How well do first-principles methods describe RbAuS (Cmcm)?

Volume
- calculated, PBEsol+D3(BJ): 26.6 Å³/atom
- calculated, r2SCAN+rVV10: 28.81 Å³/atom
- calculated, optB88-vdW: 29.98 Å³/atom
- calculated, HSEsol: 29.54 Å³/atom
- calculated, DFT (LDA): 27.11 Å³/atom
- calculated, DFT-PBEsol: 29.37 Å³/atom
- calculated, PET-OMAD-S (machine-learned potential): 29.41 Å³/atom
- calculated, DFT-r2SCAN: 30.27 Å³/atom
- calculated, vdW-DF-cx: 29.1 Å³/atom
- calculated, DFT-PBE: 32.6 Å³/atom
- calculated, r2SCAN+D3(BJ): 28.97 Å³/atom
- calculated, rev-vdW-DF2: 29.64 Å³/atom
- calculated, vdW-DF3-opt2: 29.22 Å³/atom
- calculated, DFT-HSE06: 31.76 Å³/atom
- expt.: 29.63 Å³/atom (diffraction)